Simulation summary

cubic Ni3MnS4 (space group P-43m), (110) biaxial strain, ε = -1.5%; DFT (PBEsol) (remark: without LO-TO splitting); top zone-centre optical mode 445 cm⁻¹
orthorhombic HgAg2SiS2Se2 (space group Fmm2); HSE06 hybrid DFT (remark: without LO-TO splitting); top zone-centre optical mode 488 cm⁻¹
O3-NaCoO2 (space group R-3m), -2% biaxial strain in the (0001) plane; DFT (PBEsol) (remark: doubtful); mean in-plane stress σ_∥ (positive = tensile) -7.880 GPa
rhombohedral Al2Ca3Te6 (space group R3), (0001) biaxial strain, ε = -2%; DFT (PBEsol) (remark: without LO-TO splitting); top zone-centre optical mode 332 cm⁻¹
cubic AgAuCaBa (space group F-43m); DFT-LDA; volume 26 Å³/atom
full-Heusler AlCo2Mn; DFT (PBEsol); lowest zone-centre optic mode frequency (negative when imaginary) 246.1 cm⁻¹
cubic SnIrNb (space group F-43m), (001) biaxial strain, ε = -0.8%; MACE-MPA-0 (machine-learned potential); strain-induced change in total energy 1.770 meV per atom; mean in-plane stress σ_∥ (positive = tensile) -1.731 GPa
AgAl (space group P213); OFR2; volume 16 Å³/atom [observed: AgAl (R-3m): volume 17.18 Å³/atom (diffraction)]
tetragonal Au4Nb (space group I4/m); HSEsol; bulk elastic modulus 196 GPa
tetragonal Ag2BeSiO4 (space group I-4); DFT (PBEsol); conduction-band effective mass 0.40 m₀
monoclinic HfBaSbP (space group Cm); DFT (PBEsol); bulk elastic modulus 62 GPa
trigonal ordered HgS0.5Se0.5 (space group P3m1); vdW-DF2; total-energy difference E − E_I-42d 8.35 meV per atom
orthorhombic HRhS2 (space group Pmn2_1), (010) biaxial strain, ε = -1%; DD-RSH-CAM (remark: doubtful: the k-points may have missed a band edge, or a crossing of bands); calculated VBM–CBM gap 1.6 eV
orthorhombic MoCr2Nb2Ta (space group Cmmm), (010) biaxial strain, ε = +1.2%; r2SCAN meta-GGA; volume 16 Å³/atom
orthorhombic ordered MgS0.2Se0.8 (space group Immm); PET-OMAD-S (machine-learned potential); volume 20 Å³/atom
hexagonal Zn4AuZr (space group P6/mmm), (11-20) biaxial strain, ε = -0.8%; PET-MAD-S 1.6 (machine-learned potential); strain-induced change in total energy 1.323 meV per atom; mean in-plane stress σ_∥ (positive = tensile) -1.664 GPa